DFT-LDA gives ScBi2SbTe6 in R3m (remark: doubtful) a mean electron mass of 0.34 electron masses.
DFT (PBE) gives MgCdZn2S4 in Pm a theoretical smallest direct gap of 2.048 eV.
DFT-LDA predicts that zinc-blende HfC has a volume of 15.3 Å³ per atom.
DFT-LDA predicts that AlSb (under 1.5 GPa) has a theoretical band gap of 1.13 eV. In the lab, AlSb (F-43m) at ambient pressure shows a band gap of 1.65 eV (300 K).
PBE+D3(BJ) gives cinnabar-type HgO an energy relative to the Pnma structure of 1.23 meV/atom.
DFT (PBE) predicts that Cd3PAs in Pmm2 (remark: doubtful: it includes the strain energy of another functional's geometry) has an energy of formation of 0.02 eV per atom.
PET-MAD-S 1.6 (machine-learned potential) predicts that CsSnI2Br perovskite in P4/mmm (uniaxial strain ε = -0.75% along [100]) has an energy relative to the unstrained cell of 0.296 meV/atom and a uniaxial stress, positive in tension of -0.290 GPa.
rigid-ion Morse (force field) predicts that MgZnO2 in P3m1 has a bulk modulus of 134 GPa.
rVV10 gives InAlP2 in P-4m2 an elastic constant C33 of 101.6 GPa and an elastic constant C44 of 48.88 GPa.
MACE-MPA-0 (machine-learned potential) predicts that BaHfS3 in I4/mcm has a volume of 24.7 Å³ per atom.
DFT (PBEsol) gives CuZnSn2O6 in R3 an energy of formation of -1.35 eV per atom.
PET-OMat-S (machine-learned potential) predicts that Li2TaSbO6 in R3 has a bulk modulus of 141 GPa.
DFT (PBE) gives InAgZr2O6 in I-42m an energy of formation of -2.27 eV per atom.
r2SCAN meta-GGA gives FeIrNi2 in Pmm2 a net moment of 1.29 μB per atom.
PBE+D3(BJ) gives NbMo3Se8 in Pmm2 (uniaxial strain ε = +1.5% along [001]) a density of states within about 0.4 eV of the Fermi level of 0.274 states/eV per atom, an energy relative to the unstrained cell of 2.125 meV/atom and a uniaxial stress, positive in tension of 2.405 GPa.
r²SCAN+rVV10 predicts that K2MgSnF6 in C2/m (remark: doubtful) has a hole mass (harmonic mean over directions) of 2.174 m_e.
DFT (PBE) predicts that TlSe-type InTe has a lowest optical phonon at the zone centre (negative if imaginary) of -50.86 cm⁻¹.
DFT (PBE) predicts that SnGe in Pmm2 (uniaxial strain ε = -3% along [010]) has a lattice constant a of 4.396 Å, a lattice constant b of 4.259 Å, a lattice constant c of 12.59 Å, a density of 5.393 g/cm³, a mean distance to the nearest neighbour of 2.642 Å and a shortest distance from Sn to its first shell of neighbours of 2.660 Å.
Tersoff (force field) predicts that GeSi3 in P-4m2 (under biaxial strain of -3% in the (100) plane) has a lowest optical phonon at the zone centre (negative if imaginary) of 202.2 cm⁻¹.
GFN1-xTB (tight binding) gives 2H-SiC (from an initial WZ structure) an energy relative to the R3m structure of 27.74 meV/atom.
PW91 predicts that half-Heusler MgAuSn in F-43m has a density of states within about 0.2 eV of the Fermi level of 0.343 states/eV per atom and a mean Fermi velocity of 9.951 10⁵ m/s.
DFT-LDA gives TiIrSe4 in P2/m (remark: doubtful: it includes the strain energy of another functional's geometry) an energy of formation of -0.62 eV per atom.
DFT (PBE) predicts that HfSiCSn in Pmm2 (in the GeSiCSn lattice) has a density of states within about 0.2 eV of the Fermi level of 0.775 states/eV per atom and a mean Fermi velocity of 3.059 10⁵ m/s.
PW91 gives wurtzite BP an energy of formation of -0.43 eV per atom. In experiments on BP (F-43m), the formation enthalpy is -115 kJ/mol (give or take 0.024, from β-rhombohedral boron and white phosphorus, at 298 K, by fluorine combustion calorimetry).
HSE06 hybrid DFT predicts that an isolated sheet of Sc2Ge2Se5 (under an in-plane biaxial strain of -1%) has a theoretical smallest direct gap of 1.241 eV.
DFT (PBE) predicts that B2 RuTi has a volume of 14.6 Å³ per atom. Experiment gives it a volume of 14.42 Å³/atom (diffraction).
SevenNet-l3i5 (machine-learned potential) gives GeSiC2 in R3m a shear modulus (Hill average) of 123.3 GPa, a Young's modulus (Hill average) of 307.4 GPa, an elastic constant C11 of 408.6 GPa, an elastic constant C12 of 126.2 GPa, an elastic constant C13 of 77.74 GPa and an elastic constant C33 of 435.7 GPa.
PBE+D2 predicts that CuAlAsI in R3m has a density of states within about 0.2 eV of the Fermi level of 0.355 states/eV per atom and a mean Fermi velocity of 7.244 10⁵ m/s.
GW (G₀W₀@PBE) gives InGaSe2 in P-6m2 a theoretical smallest direct gap of 1.221 eV.
MACE-MPA-0 (machine-learned potential) predicts that Ag3Zn3Ga2 in P-6m2 has a volume of 16.6 Å³ per atom.
rev-vdW-DF2 gives GaPN2 in P-62m a density of states within about 0.4 eV of the Fermi level of 0.275 states/eV per atom.
DFT-LDA predicts that TaP in P-6m2 has a volume of 15.1 Å³ per atom.